{"compound": "Al3Ga4As3Sb4", "space_group": "R3m", "system": "on the lattice of Ga4Al3P3Sb4", "method": "DFT (PBEsol)", "lowest optical phonon at the zone centre (negative if imaginary) [cm⁻¹]": 28.19}
{"compound": "Co2GaTa", "space_group": "I4/mmm", "method": "PBEsol+DMFT", "largest lasting moment of a d shell in the paramagnet [μB]": 0.498, "largest instantaneous moment of a d shell [μB]": 1.464, "mass enhancement of the quasiparticles": 1.881}
{"compound": "SnLa2SrO6", "space_group": "R3", "method": "DFT (PBEsol)", "elastic constant C33 [GPa]": 103.8, "elastic constant C44 [GPa]": 46.58, "Poisson's ratio (Hill average)": 0.315, "longitudinal speed of sound in a polycrystal [km/s]": 5.135, "transverse speed of sound in a polycrystal [km/s]": 2.668, "elastic Debye temperature [K]": 356.3}
{"compound": "GaBiF6", "space_group": "R-3", "system": "-1% biaxial strain in the (11-20) plane", "method": "PET-OMAD-S (machine-learned potential)", "lowest optical phonon at the zone centre (negative if imaginary) [cm⁻¹]": 97.56}
{"compound": "Hg2GaAl", "space_group": "C2/m", "method": "HSE03", "elastic Debye temperature [K]": 139.6}
{"compound": "1T-niobium(IV) telluride", "space_group": "P-3m1", "system": "+1.5% uniaxial strain along [11-20]", "method": "r²SCAN+rVV10", "volume [Å³ per atom]": 27.3, "measured": "unstrained NbTe2 (C2/m): volume 26.20 Å³/atom (diffraction)"}
{"compound": "SiSSe", "space_group": "Cc", "system": "on the lattice of GeSSe", "method": "HSE06 hybrid DFT", "calculated smallest direct gap [eV]": 3.837}
{"compound": "SnSiGe2", "space_group": "Pm", "method": "OFR2", "calculated band gap [eV]": 0.00}